Calculated properties

Calculations on trigonal CdHgSSe (space group #156) (-1% biaxial strain in the (0001) plane) with optB88-vdW yield a lowest zone-centre optic mode frequency (negative when imaginary) of 23.00 cm^-1. With DFT-PBEsol, we obtain for CuAu-I ordered GaInAs2 (space group P-4m2) (+0.5% biaxial strain in the (001) plane) a lattice parameter a of 4.169 angstrom, a c lattice constant of 5.873 angstrom, a density of 5.440 g/cm³, a mean nearest-neighbor separation of 2.518 angstrom, a smallest first-neighbour distance of arsenic of 2.485 angstrom and a maximum first-shell As–neighbour separation r_max of 2.618 angstrom. With GW (G₀W₀@PBE), we obtain for trigonal ordered Hf₀.₅Zr₀.₅S₂ (space group #164) (at 1 GPa) a calculated Eg^dir of 2.292 eV. Calculations on monoclinic Au₂CuSn₃ (space group #12) with DFT-PBEsol yield a ΔEf of -0.17 eV per atom. Calculations on trigonal YScGaN₃ (space group #156) with WC yield a conduction-band effective mass of 0.35 m_e. With DFT-PBEsol, we obtain for ThAl2 (space group P6/mmm) a ΔEf of -0.43 eV per atom. In experiments on it, the formation enthalpy is -140 kJ/mol, or -0.485 eV/atom (298 K, direct synthesis calorimetry). Calculations on M'-type yttrium tantalate (started as P2/c) with SevenNet-l3i5+D3(BJ) (machine-learned potential) yield an atomic volume of 12.4 Å³/atom. Measurements on YTaO4 (P2/c) find a volume of 12.25 Å³/atom (diffraction). With DFT-PBE, we obtain for monoclinic YLuSi₂O₇ (space group #5) (+0.8% biaxial strain in the (001) plane) a maximum first-shell O–neighbour separation r_max of 1.651 angstrom and an ε⊥ (normal to the (001) plane) of -0.876 %. With DFT-PBE, we obtain for Sr2TiSnO6 (space group I4/m) (+1% uniaxial strain along [001]) a calculated Eg^dir of 2.801 eV. With DFT-PBE, we obtain for trigonal FeMnNi₂ (space group #156) (on the lattice of FePtNi2) a DOS within ~0.2 eV of EF of 0.871 states/eV per atom, an average Fermi velocity of 2.870 10⁵ m/s, a spin polarisation near the Fermi level of -45.57 %, a maximum spin magnetic moment on a single atom of 3.203 μB, an isotropically averaged Drude plasma energy of 4.783 eV and a free-carrier plasma energy in the ab plane of 5.132 eV. With WC, we obtain for palmierite-type Ba₃Nb₂O₈ (space group #166) (+3.6% shear strain between [0001] and [1-100]) a calculated bandgap energy of 4.56 eV. Calculations on tetragonal Ca₂TiZrO₆ (space group #124) with DFT-PBEsol (remark: without LO-TO splitting) yield a highest optical phonon frequency at Γ of 882 cm^-1. With DFT (r2SCAN), we obtain for HfZrNbN3 (space group I4mm) (+3% biaxial strain in the (001) plane) an atomic volume of 12.0 Å³/atom. With PET-OMat-S+D3(BJ) (machine-learned potential), we obtain for hexagonal ordered AlSe₀.₅S₀.₅ (space group #187) a lowest zone-centre optic mode frequency (negative when imaginary) of 27.43 cm^-1. With DFT (r2SCAN), we obtain for trigonal Li₆TiMn₂F₁₈ (space group #164) a maximum spin magnetic moment on a single atom of 2.820 μB. With DFT-PBE, we obtain for orthorhombic TaOS (space group #65) (at 2 GPa) a maximum first-shell Ta–neighbour separation r_max of 2.096 angstrom and a volumetric strain of -1.137 %.